Simulation summary

Ga2SeTi6 (space group Fm-3m, No. 225) was studied in r2SCAN, where its volume equals 17.7 Å³/atom. Within SevenNet-l3i5 (machine-learned potential), BaCdO2 (space group Pnma, No. 62) is found to have a volume of 17.7 Å³/atom. As measured, it has a volume of 16.86 Å³/atom (diffraction). Au3Pd5 (space group Cmmm, No. 65) was studied in r2SCAN+rVV10, where its volume equals 15.6 Å³/atom. Within r2SCAN-L, H2I4KRb (space group I422, No. 97) is found to have a volume of 35.8 Å³/atom. Within r2SCAN, half-Heusler GaLiSi is found to have a volume of 16.5 Å³/atom. As measured, it has a volume of 18.83 Å³/atom (diffraction). Within PBEsol, HfNiSi2Ti (space group I-4m2, No. 119) is found to have a volume of 15.0 Å³/atom. Al3PdRh2Zr3 (space group P-62m, No. 189) was studied in MACE-MPA-0 (machine-learned potential), where its volume equals 17.4 Å³/atom. Br6Li2Re (space group P-31m, No. 162) was studied in r2SCAN+rVV10 (remark: not the ground state), where its volume equals 25.6 Å³/atom. Ni5AlSe2 (space group I4/mmm) was studied in vdW-DF3-opt1, where its volume equals 14.2 Å³/atom. AgFPbSe (space group P4/nmm, No. 129) was studied in HSE06, where its volume equals 20.4 Å³/atom. Within PBEsol, Al5GaMn2 (space group Pnnm, No. 58) is found to have a volume of 15.9 Å³/atom. Within PET-OMAD-S+D3(BJ) (machine-learned potential), BaI2SSr (space group P1, No. 1) is found to have a volume of 36.2 Å³/atom. Cu2HgSnSeS3 (space group Cm) was studied in MACE-MPA-0 (machine-learned potential), where its volume equals 22.8 Å³/atom. Within r2SCAN, GeO8Zr3 (space group P-43m, No. 215) is found to have a volume of 10.8 Å³/atom. Measurements on GeO8Zr3 (I-42m) find a volume of 10.91 Å³/atom (diffraction). Within r2SCAN+D3(BJ), BeHg3S2Te2 (space group Cm, No. 8) is found to have a volume of 26.8 Å³/atom. Al3In2N7Sc2 (space group Cm, No. 8) was studied in HSE06, where its volume equals 10.5 Å³/atom. mercuric telluride (space group P4_2/mnm, No. 136) was studied in PBEsol, where its volume equals 36.7 Å³/atom. Experimentally, HgTe (F-43m) has a volume of 34.01 Å³/atom (diffraction). BMg2N3Zn (space group I4/mmm, No. 139) was studied in PBEsol, where its volume equals 10.5 Å³/atom. Br5Na2Tl3 (space group C2/m, No. 12) was studied in r2SCAN, where its volume equals 32.7 Å³/atom. Within PBEsol, Ca4GeTe5 (space group I4/mmm, No. 139) is found to have a volume of 30.2 Å³/atom. Within PBEsol, Ca4La (space group R-3m) is found to have a volume of 38.9 Å³/atom. Within PET-OMat-S (machine-learned potential), Nb2O5 (space group C2/m) (remark: doubtful: a label or description may not fit the structure that was computed) is found to have a volume of 18.8 Å³/atom. As measured, Nb2O5 (C2/c) has a volume of 11.91 Å³/atom (diffraction). Ag4LuO8Sc (space group I-4, No. 82) was studied in SevenNet-0 (machine-learned potential), where its volume equals 12.0 Å³/atom. FeNaP (space group P4/nmm, No. 129) was studied in PBEsol, where its volume equals 15.7 Å³/atom.